How well do first-principles methods describe (VO)2(SeO3)2·5H2O (C2/c)?

Volume: calculated: r2SCAN+U+rVV10 9.97 Å³/atom | experiment: 10.34 Å³/atom (120 K, diffraction)